With DFT (r2SCAN), we obtain for PuNTe (P4/nmm, No. 129) (biaxially strained by +3% in the (001) plane) a density of states within about 0.2 eV of the Fermi energy of 0.572 states/eV per atom, a spin polarization P close to the Fermi level of 28.78 % and a largest atomic spin magnetic moment of 4.066 μB.
Calculations on BaSrCrNbO6 (F-43m) (spins alternating (001) planes) with DFT (r2SCAN) yield a largest atomic spin magnetic moment of 2.746 μB.
Calculations on rock-salt YS with DFT (r2SCAN) yield an incompressibility of 100 GPa. When YS (Fm-3m) is measured, the bulk modulus is 93 GPa.
With hybrid DFT (HSE06), we obtain for LaGa2 (Fd-3m, No. 227) a ΔH_f of -0.67 eV/atom. As measured, LaGa2 (P6/mmm) has a formation enthalpy of -207.6 kJ/mol (298 K, direct synthesis calorimetry).
Calculations on Mo2FeB2 (P4/mbm, No. 127) (+2.4% equibiaxial strain in (110), other strain components zero) with WC yield a density of states within about 0.2 eV of the Fermi energy of 0.566 states/eV per atom, a spin polarization P close to the Fermi level of -26.56 % and a largest atomic spin magnetic moment of 1.806 μB.
With WC, we obtain for Ca3Zn2Ga (P-3m1, No. 164) (+1% equibiaxial strain in (10-10), other strain components zero) a calculated bandgap of 0.00 eV.
With DFT (PBEsol), we obtain for Ti3MoPd2 (P-3m1, No. 164) a density of states within about 0.4 eV of the Fermi energy of 0.992 states/eV per atom.
Calculations on LiTaF6 (P42/mcm, No. 132) with hybrid DFT (HSE06) yield a calculated E_g (direct) of 8.123 eV, a hole effective mass m_h* harmonically averaged over directions of 3.728 mₑ, a Voigt–Reuss–Hill shear modulus of 7.17 GPa, a polycrystalline Young's modulus (Hill) of 19.92 GPa, a C11 of 72.38 GPa and a C12 of 11.12 GPa.
With HSE12s, we obtain for Pb2ZnWO6 (Fm-3m, No. 225) a calculated bandgap of 3.78 eV.
Calculations on stannite Cu2ZnSiTe4 (I-42m, No. 121) (+3% strain along [110], no Poisson relaxation) with PET-MAD-S 1.6 (machine-learned potential) yield an energy difference ΔE with respect to the unstrained lattice of 6.667 meV/atom and a σ_uniaxial (tensile > 0) of 2.629 GPa.
Calculations on TiNbO4 (I-4m2, No. 119) (+4.5% shear, axes [100] and [001]) with DFT-LDA yield a magnetic moment per atom of 0.00 Bohr magnetons per atom.
With DFT-LDA, we obtain for 15R-ZnS (R3m, No. 160) (biaxially strained by +1.5% in the (0001) plane) a cell volume per atom of 19.3 Å^3/atom. In the lab, unstrained ZnS (15-layer polytype, R3m) shows a volume of 19.85 Å³/atom (diffraction).
With PBEsol+DMFT, we obtain for Pd3RhNi (Cm, No. 8) a largest long-lived d-shell local moment in the paramagnetic state of 0.502 μB, a max. d-shell μ_inst of 1.291 μB and a ratio of the quasiparticle effective mass to the band mass of 1.650.
With DFT-LDA, we obtain for NpAlGa (P63/mmc, No. 194) a density of states within about 0.4 eV of the Fermi energy of 1.700 states/eV per atom, a spin polarization P close to the Fermi level of 24.63 %, a largest atomic spin magnetic moment of 2.771 μB and a configurational energy relative to the ordered P6/mmm structure containing 20% unlike pairs of 14.29 meV/atom.
With DFT (PBEsol), we obtain for Ti4PtGa (I422, No. 97) (biaxially strained by +0.8% in the (110) plane) a density of states within about 0.2 eV of the Fermi energy of 1.291 states/eV per atom, an energy difference ΔE with respect to the unstrained lattice of 0.620 meV/atom and an average of the two in-plane principal stresses (tension taken as positive) of 0.849 GPa.
With BLYP, we obtain for AlB2-type TaB2 a density of states within about 0.2 eV of the Fermi energy of 0.366 states/eV per atom and a mean Fermi speed of 8.237 10⁵ m/s.